formula  space group  case  theory  result  experiment
monoclinic CoAsO₄  P2₁/c, no. 14  no spin  DFT (PBE)  enthalpy of formation -1.04 eV atom⁻¹  -
tetragonal Nb₉Ti₄  I4/m, no. 87  -  r2SCAN meta-GGA  magnetic moment per atom 0.00 μB/atom  -
monoclinic Bi₂CsBS₅  P2₁/m, no. 11  -  r2SCAN+rVV10  mass density 5.13 g/cm³; energy above the lowest-energy combination of other phases 74 meV/atom; cohesive energy Ec 3.70 eV atom⁻¹  -
rhombohedral Bi₂Na₅K  R-3m, no. 166  -  HSE06 hybrid DFT  calculated E_gap 0.34 eV  -
tetragonal MnTlSe₂  I-4m2, no. 119  -  r2SCAN meta-GGA  magnetic moment per atom 1.00 μB/atom  -
cubic HgBa₂Ge  Fm-3m, no. 225  -  r2SCAN+rVV10  mass density 6.79 g/cm³; energy above the lowest-energy combination of other phases 14 meV/atom; cohesive energy Ec 2.97 eV atom⁻¹; DOS(EF) 0.05 per eV per atom  -
cubic Sc₃Si  Pm-3m, no. 221  -  DFT (PBE)  mass density 3.36 g/cm³; energy above the lowest-energy combination of other phases 158 meV/atom; cohesive energy Ec 4.59 eV atom⁻¹; DOS(EF) 1.50 per eV per atom  -
tetragonal CrK₂F₆  I4/mmm, no. 139  -  r2SCAN+rVV10  cell volume per atom 14.4 Å3/atom  -
hexagonal Sn₆Ir₇  P-62m, no. 189  -  DFT (PBE)  cell volume per atom 19.5 Å3/atom  -
Zr4I5Br3  Pm  -  HSEsol  calculated E_gap 0.64 eV  -
rhombohedral Ti₄NH₃  R-3m, no. 166  -  r2SCAN meta-GGA  enthalpy of formation -0.79 eV atom⁻¹  -
K4Te2(CO3)  P-3m1  -  r2SCAN meta-GGA  enthalpy of formation -1.54 eV atom⁻¹  -
delafossite FeCuO₂  R-3m, no. 166  -  r2SCAN+U  cell volume per atom 11.4 Å3/atom  volume = 11.41 Å³/atom (diffraction)
monoclinic Mn₃Cd₂O₈  C2/m, no. 12  -  r2SCAN meta-GGA  calculated E_gap 1.88 eV  -
monoclinic RuNiOF₆  Cm, no. 8  -  r2SCAN+U  enthalpy of formation -1.84 eV atom⁻¹  -
Cs2Zn3SnP4  P42/mcm  -  DFT (PBE)  mass density 4.47 g/cm³; energy above the lowest-energy combination of other phases 35 meV/atom; cohesive energy Ec 2.51 eV atom⁻¹; DOS(EF) 0.03 per eV per atom  -